DFT results

crystal & symmetry & theory & result & lab value \\
\hline
HfZr$_{3}$Se$_{8}$ & #166 & PBE & mass density 6.295 g/cc; average nearest-neighbour interatomic distance 2.844 Å; lattice parameter along the a axis 4.655 Å; cell parameter along the c axis 45.71 Å; mean distance d$_{avg}$ of the 4 nearest atoms from the Se site 2.853 Å & - \\
Mg$_{3}$In$_{2}$N$_{4}$ & #15 & PBE & mass density 4.780 g/cc; average nearest-neighbour interatomic distance 2.109 Å; lattice parameter along the a axis 11.54 Å; lattice parameter b 7.253 Å; cell parameter along the c axis 5.963 Å; conventional unit cell angle β 93.41 deg & - \\
HfNb & #166 & PBE & mass density 11.05 g/cc; average nearest-neighbour interatomic distance 3.056 Å; lattice parameter along the a axis 3.078 Å; cell parameter along the c axis 14.92 Å; mean distance d$_{avg}$ of the 12 nearest atoms from the Hf site 3.067 Å & - \\
Ge$_{3}$Zr$_{2}$HfO$_{9}$ & #164 & PBE & mass density 5.483 g/cc; average nearest-neighbour interatomic distance 2.085 Å; lattice parameter along the a axis 5.869 Å; cell parameter along the c axis 7.337 Å; mean distance d$_{avg}$ of the 12 nearest atoms from the Ge site 2.899 Å & - \\
NaLaHf2O6 & I-42m & PBEsol & mass density 7.814 g/cc; average nearest-neighbour interatomic distance 2.155 Å; lattice parameter along the a axis 5.633 Å; cell parameter along the c axis 8.236 Å; mean distance d$_{avg}$ of the 4 nearest atoms from the La site 2.431 Å & - \\
In$_{2}$GaAlS$_{6}$ & #8 & PBEsol & mass density 4.161 g/cc; average nearest-neighbour interatomic distance 2.386 Å; lattice parameter along the a axis 15.54 Å; lattice parameter b 3.740 Å; cell parameter along the c axis 7.298 Å; conventional unit cell angle β 102.6 deg & - \\
PbSnCdTe3 & I4mm & PBEsol & mass density 7.436 g/cc; average nearest-neighbour interatomic distance 3.027 Å; lattice parameter along the a axis 4.436 Å; cell parameter along the c axis 18.64 Å; mean distance d$_{avg}$ of the 6 nearest atoms from the Te site 3.127 Å & - \\
HfSi$_{2}$O$_{6}$ & #21 & PBEsol & mass density 3.547 g/cc; average nearest-neighbour interatomic distance 1.665 Å; lattice parameter along the a axis 5.213 Å; lattice parameter b 9.878 Å; cell parameter along the c axis 6.012 Å; mean distance d$_{avg}$ of the 4 nearest atoms from the Hf site 1.940 Å & - \\
InGaS$_{2}$ & #160 & PBE+D3(BJ) & mass density 4.354 g/cc; average nearest-neighbour interatomic distance 2.441 Å; lattice parameter along the a axis 3.723 Å; cell parameter along the c axis 23.69 Å; mean distance d$_{avg}$ of the 3 nearest atoms from the S site 2.441 Å & - \\
Cr$_{2}$NbN$_{3}$ & #71 & PBEsol & mass density 7.182 g/cc; average nearest-neighbour interatomic distance 2.038 Å; lattice parameter along the a axis 3.010 Å; lattice parameter b 4.191 Å; cell parameter along the c axis 8.757 Å; mean distance d$_{avg}$ of the 6 nearest atoms from the Cr site 2.071 Å & - \\
NaBrF6 & R-3 & PBEsol & mass density 3.336 g/cc; average nearest-neighbour interatomic distance 1.990 Å; lattice parameter along the a axis 7.392 Å; cell parameter along the c axis 6.843 Å; mean distance d$_{avg}$ of the 12 nearest atoms from the Na site 2.771 Å & - \\
Ba$_{2}$ZrTiO$_{6}$ & #99 & PBE & mass density 5.924 g/cc; average nearest-neighbour interatomic distance 2.156 Å; lattice parameter along the a axis 5.802 Å; cell parameter along the c axis 4.244 Å; smallest separation between any titanium atom and another atom 1.800 Å & - \\
CsO$_{3}$Cl & #62 & PBEsol & mass density 3.258 g/cc; average nearest-neighbour interatomic distance 1.823 Å; lattice parameter b 5.967 Å; cell parameter along the c axis 5.181 Å; mean distance d$_{avg}$ of the 9 nearest atoms from the Cs site 3.202 Å & CsO3Cl (R3m): density 3.57 g/cm³ \\
NiSi & #225 & PBEsol & mass density 5.606 g/cc; average nearest-neighbour interatomic distance 2.342 Å; lattice parameter along the a axis 4.685 Å; smallest separation between any nickel atom and another atom 2.342 Å & NiSi (B31 (MnP type), Pnma): density 5.86 g/cm³ \\
HfMoTe$_{4}$ & #31 & PBE+D3(BJ) & mass density 8.444 g/cc; average nearest-neighbour interatomic distance 2.772 Å; lattice parameter along the a axis 3.488 Å; lattice parameter b 6.721 Å; cell parameter along the c axis 13.17 Å; mean distance d$_{avg}$ of the 8 nearest atoms from the Hf site 2.920 Å & - \\
InBN2 & Pmm2 & rev-vdW-DF2 & mass density 5.088 g/cc; average nearest-neighbour interatomic distance 1.602 Å; lattice parameter along the a axis 2.864 Å; lattice parameter b 6.293 Å; cell parameter along the c axis 5.565 Å; mean distance d$_{avg}$ of the 3 nearest atoms from the In site 2.033 Å & - \\
CsO & #71 & PBE & mass density 4.508 g/cc; average nearest-neighbour interatomic distance 2.241 Å; lattice parameter along the a axis 4.371 Å; lattice parameter b 6.576 Å; cell parameter along the c axis 7.633 Å; mean distance d$_{avg}$ of the 6 nearest atoms from the Cs site 3.043 Å & density 4.74 g/cm³ (powder, X-ray density), a = 4.322, b = 6.43, c = 7.517 Å (diffraction, on the paper's own axes) \\
NbSiC2 & P3m1 & PBEsol & mass density 4.974 g/cc; average nearest-neighbour interatomic distance 1.962 Å; lattice parameter along the a axis 3.196 Å; cell parameter along the c axis 10.94 Å; mean distance d$_{avg}$ of the 4 nearest atoms from the Nb site 2.063 Å & - \\
Nb$_{4}$S$_{3}$Se$_{3}$Te$_{2}$ & #156 & rev-vdW-DF2 & mass density 5.999 g/cc; average nearest-neighbour interatomic distance 2.585 Å; lattice parameter along the a axis 3.453 Å; cell parameter along the c axis 25.74 Å; mean distance d$_{avg}$ of the 6 nearest atoms from the Nb site 2.611 Å & - \\
MgLiBi & #129 & PBEsol & mass density 5.868 g/cc; average nearest-neighbour interatomic distance 2.883 Å; lattice parameter along the a axis 4.317 Å; cell parameter along the c axis 7.294 Å; mean distance d$_{avg}$ of the 12 nearest atoms from the Li site 3.071 Å & - \\
Hf$_{3}$Fe$_{6}$Sn$_{2}$C & #164 & PBEsol & mass density 11.65 g/cc; average nearest-neighbour interatomic distance 2.407 Å; lattice parameter along the a axis 4.258 Å; cell parameter along the c axis 10.17 Å; average distance from the Hf site to the atoms in its nearest-neighbour shell 2.759 Å & - \\
Cs$_{2}$RbBiF$_{6}$ & #225 & PBE & mass density 4.512 g/cc; average nearest-neighbour interatomic distance 2.574 Å; lattice parameter along the a axis 9.975 Å; mean distance d$_{avg}$ of the 6 nearest atoms from the Bi site 2.281 Å & a = 9.72 Å (diffraction) \\
Au$_{3}$Pb & #59 & r²SCAN & mass density 15.57 g/cc; average nearest-neighbour interatomic distance 2.879 Å; lattice parameter along the a axis 4.596 Å; lattice parameter b 5.744 Å; cell parameter along the c axis 6.450 Å; mean distance d$_{avg}$ of the 12 nearest atoms from the Pb site 3.279 Å & - \\
Mn$_{2}$NiPdSb$_{2}$ & #160 & PBEsol & mass density 8.079 g/cc; average nearest-neighbour interatomic distance 2.533 Å; lattice parameter along the a axis 4.210 Å; cell parameter along the c axis 20.83 Å; mean distance d$_{avg}$ of the 8 nearest atoms from the Pd site 2.633 Å & - \\